First-principles data

* K2NiF4-type Ca$_2$SiO$_4$: r²SCAN+D3(BJ) (remark: without LO-TO splitting) highest phonon wavenumber at q = 0 (without LO–TO splitting) 760 1/cm
* Ba$_2$ZrSnO$_6$ [R$\bar{3}$, rhombohedral]: HSE06 calculated band-gap energy 5.94 eV [experimental value: BaZr0.5Sn0.5O3 (alloy, Pm-3m): band gap 4.2 eV (UV-vis diffuse reflectance at room temperature)]
* ordered W$_{0.75}$Mo$_{0.25}$S$_{1.25}$Se$_{0.75}$ [P3m1, trigonal], +0.8% uniaxial strain parallel to [11$\bar{2}$0]: r²SCAN+D3(BJ) total energy per atom referenced to zero strain 0.803 meV per atom, stress along the uniaxial loading direction (positive for tension) 1.690 GPa
* MgY$_2$ScP [P4/mmm, tetragonal]: PBEsol bulk modulus B 61 GPa
* NaGaO$_2$ [I$\bar{4}$2d, tetragonal]: HSE06+BSE n$_{BSE}$(589 nm) 1.864
* In$_5$GaAs$_3$P$_3$ [P3m1, trigonal]: HSE06 calculated band-gap energy 0.72 eV
* ZnO [F-43m]: PET-OMat-S (machine-learned potential) lattice thermal conductivity (κ$_{xx}$ + κ$_{yy}$ + κ$_{zz}$)/3 at 300 K 54.44 W/(m·K), lattice thermal conductivity (κ$_{xx}$ + κ$_{yy}$ + κ$_{zz}$)/3 at 300 K with one isotope per element 60.06 W/(m·K) [experimental value: ZnO (wurtzite, P63mc): thermal conductivity 0.54 W/(cm K) (approximate value)]
* ordered Zr$_{1.5}$Ti$_{1.5}$C$_2$ [C2, monoclinic]: PBEsol bulk modulus B 192 GPa
* Mg3N2 [R-3c], -1% uniaxial strain along [0001]: r2SCAN total energy per atom referenced to zero strain 0.745 meV per atom, stress along the uniaxial loading direction (positive for tension) -1.901 GPa
* RbCdGaBr$_6$ [P312, trigonal], with the lattice vectors of RbCdInBr$_6$: r²SCAN-L calculated band-gap energy 2.62 eV
* SnGe3Te4 [P3m1]: BEEF-vdW formation energy -0.10 eV/atom
* NaGaSe$_2$ [I$\bar{4}$2d, tetragonal]: PBEsol minimum optical phonon frequency ω$_{min}$ at the Γ point (imaginary modes negative) 50.57 1/cm, average high-frequency dielectric constant 5.635, polarization-averaged long-wavelength refractive index 2.374
* 3R-MoSSe [R3m, rhombohedral], at p = 2 GPa: r²SCAN+D3(BJ) calculated minimum vertical band gap 1.723 eV
* ScMnPt$_2$ [I4/mmm, tetragonal], with the lattice vectors of TiMnPt$_2$: LDA magnetic moment per atom 0.98 μB per atom
* HfSnSi$_2$O$_8$ [I$\bar{4}$m2, tetragonal]: r²SCAN0+SOC calculated band-gap energy 6.28 eV
* RuPd [P$\bar{3}$m1, trigonal]: LDA formation energy 0.04 eV/atom
* CaGa$_2$P$_2$O$_7$ [R32, rhombohedral]: OFR2 volume per atom 14.6 Å^3/atom
* BaTiS3 [R-3c]: PBEsol+DMFT maximum dynamically screened moment of a d shell in the paramagnetic state 0.050 μ_B, largest unscreened (instantaneous) d-shell local moment 1.464 μ_B
* ScIrCu$_6$ [Fm$\bar{3}$m, cubic]: PET-MAD-S 1.6 (machine-learned potential) minimum optical phonon frequency ω$_{min}$ at the Γ point (imaginary modes negative) 57.19 1/cm
* SrTiPt$_2$Ga [I$\bar{4}$m2, tetragonal]: r2SCAN (remark: without LO-TO splitting) highest phonon wavenumber at q = 0 (without LO–TO splitting) 247 1/cm
* WMo$_2$ [P$\bar{1}$, triclinic], ε$_{biax}$ = -1.5% in the (010) plane: optB88-vdW DOS within ~0.2 eV of E$_F$ 0.591 states/eV per atom
* MgZr$_2$O$_5$ [Cmcm, orthorhombic]: r2SCAN (remark: doubtful: two programs disagree under PBEsol) formation energy -3.50 eV/atom
* Cd4SSe2Te [P-4m2]: r2SCAN D$_{calc}$ 5.404 g/cm³, average nearest-neighbor distance 2.649 Å, lattice parameter along the a axis 4.391 Å, unit-cell parameter c 12.23 Å, average Cd-site bond length (4 nearest neighbors) 2.678 Å
* Ca$_2$Zn$_4$B$_4$ON [Cmmm, orthorhombic]: PBEsol volume per atom 11.9 Å^3/atom
* In$_3$Ga$_2$AlAs$_6$ [P$\bar{4}$m2, tetragonal]: TPSS (remark: doubtful: it includes the strain energy of another functional's geometry) formation energy -0.27 eV/atom
* BN [P$\bar{6}$m2, hexagonal]: vdW-DF-cx (remark: doubtful: it includes the strain energy of another functional's geometry) formation energy -1.34 eV/atom [experimental value: BN (hexagonal, P63/mmc): formation enthalpy -60.7 kcal/mol, or -1.32 eV/atom (298 K, combustion calorimetry)]
* tetragonal CsRb2KS2 [P-4m2], +2.4% uniaxial strain along [100]: PET-OMat-S+D3(BJ) (machine-learned potential) volume per atom 38.8 Å^3/atom
* La$_2$Au$_3$Cu [Pmm2, orthorhombic]: PBEsol bulk modulus B 87 GPa
* Mg$_2$PtSi [P6$_3$/mmc, hexagonal]: PBEsol formation energy -0.64 eV/atom
* KCl$_2$ [I4/mmm, tetragonal]: r²SCAN+D4 minimum optical phonon frequency ω$_{min}$ at the Γ point (imaginary modes negative) 36.73 1/cm, average high-frequency dielectric constant 2.950, polarization-averaged long-wavelength refractive index 1.718, refractive index difference n$_e$ − n$_o$ 0.691
* SrZnO$_2$ [Cmcm, orthorhombic]: DD-RSH-CAM calculated band-gap energy 5.09 eV [experimental value: SrZnO2 (Pnma): band gap 3.95 eV (nanostructure, optical absorption edge)]
* CoPt2Al4 [R-3m], -1.2% biaxial strain in the (0001) plane: r2SCAN strain component in the direction normal to (0001) 0.949 %